DFT results

Formula & Space group & System & Method & Theoretical bandgap energy [eV] & experiment \\
\hline
TiTaCd2 & P4/mmm & - & SCAN+rVV10 & 0.00 & - \\
Y₂GeO₅ & Cmc2₁ & +1% (001) biaxial strain & DFT-HSE06 & 3.89 & - \\
Cd₂Ni₃Si & R3̄m & - & PBEsol+DMFT & 0.00 & - \\
Sr₃Al₂As₃P & C2 & -2.4% [100] uniaxial strain & BEEF-vdW & 1.45 & - \\
Ba₃Ga₂WO₉ & P3̄m1 & - & HISS+SOC & 4.57 & - \\
M'-YTaO₄ & P2/c & +2% (100) biaxial strain & CAM-B3LYP & 8.91 & unstrained YTaO4 (P2/c): band gap = 5.1 eV (powder, absorption edge and luminescence excitation) \\
In3AlNAs3 & Cm & - & HSEsol & 0.00 & - \\
InGa₃P₃Sb & R3m & -0.5% (0001) biaxial strain & DFT (LDA) & 0.00 & - \\
Li2TiCl6 & R-3 & - & HSE12s & 3.80 & - \\
SbTeCl & P6₃mc & - & LDA (VWN) & 0.81 & - \\
ZnCdO₂ & P4̄m2 & - & AM05 & 0.00 & - \\
ZnHfN₂ & P3m1 & P = 5 GPa & B1WC & 3.37 & - \\
MgZnCd₂Te₄ & Cm & -1.5% (010) biaxial strain & DFT-r2SCAN & 1.59 & - \\
VP & Cmcm & - & DFT-HSE06 & 0.00 & - \\
B₄AlN₂As₃ & R3m & - & DFT-r2SCAN & 0.00 & - \\
NaCl-type LaS & - & - & r2SCAN-L & 0.00 & band gap = 0 eV (a metal, no gap) \\
TiNb2Al2 & P4/mbm & - & DFT-r2SCAN & 0.00 & - \\
Y5SbP4 & Immm & - & r2SCAN+rVV10+SOC & 0.00 & - \\
MgCd₂S₂Te & P3m1 & (0001) biaxial strain, ε∥ = +4.5%, ε⊥ = 0 & DFT-HSE06 & 1.11 & - \\
MoSi₂C₃ & Imm2 & - & DFT-PBEsol & 0.00 & - \\
Cd₃SeTe₂ & I4̄m2 & - & DFT-HSE06 & 1.38 & - \\
cubic perovskite BaNbO₃ & Pm3̄m & P = 15 GPa & HSEsol & 0.00 & - \\
TiNbSnC & P6̄m2 & - & DFT-HSE06 & 0.00 & - \\
C11b Cr₂Al & - & +1% [100] uniaxial strain & DFT-HSE06 & 0.00 & - \\